First-principles data

* high-temperature clinoenstatite (magnesium metasilicate), -1.5% equibiaxial strain in (001): PET-MAD-S 1.6 (machine-learned potential) volume per atom 10.6 Å^3/atom; vs observed: unstrained MgSiO3 (Pbca): volume = 10.43 Å³/atom (diffraction)
* silica (SiO2) [Cm, No. 8]: GGA-PBE volume per atom 19.3 Å^3/atom; vs observed: volume = 18.43 Å³/atom (298 K, diffraction)